Computed values

Pb4ZrTi3O12 (I4mm) by r²SCAN+rVV10 => cell volume per atom 13 Å³/atom
FeSiO4 (Cmcm, no. 63) by r²SCAN+U => cell volume per atom 10 Å³/atom
NbSe3 (P21/m, no. 11) by r²SCAN+rVV10 => cell volume per atom 22 Å³/atom [experiment: volume = 21.39 Å³/atom (diffraction)]
InAlSn3N4 (P1, no. 1) by r²SCAN+rVV10 => cell volume per atom 16 Å³/atom
Y2Mg4C3Se (P2/c, no. 13) by r²SCAN => cell volume per atom 19 Å³/atom
Ti2RuSi (P31m, no. 157) by r²SCAN => cell volume per atom 15 Å³/atom
Mg3VCoNi (F-43m) by r²SCAN => cell volume per atom 16 Å³/atom
MgFeAg2 (Cmcm, no. 63) by r²SCAN => cell volume per atom 16 Å³/atom
BaGa2MoS6 (P-1, no. 2) by r²SCAN => cell volume per atom 25 Å³/atom
Ti2P3NO13 (Cc, no. 9) by r²SCAN+U => cell volume per atom 12 Å³/atom
ZrO(CO3) (Pnma, no. 62) by r²SCAN+rVV10 => cell volume per atom 13 Å³/atom
IrSbTe4 (Pc, no. 7) by r²SCAN+rVV10 => cell volume per atom 28 Å³/atom
NbMo2Mn2C (P41212, no. 92) by r²SCAN => cell volume per atom 14 Å³/atom
IrCuSi2 (Pmn21, no. 31) by r²SCAN => cell volume per atom 14 Å³/atom
CaSc5V3 (P63/mcm, no. 193) by r²SCAN => cell volume per atom 23 Å³/atom
NaRa4B3N6 (Im-3m, no. 229) by r²SCAN => cell volume per atom 19 Å³/atom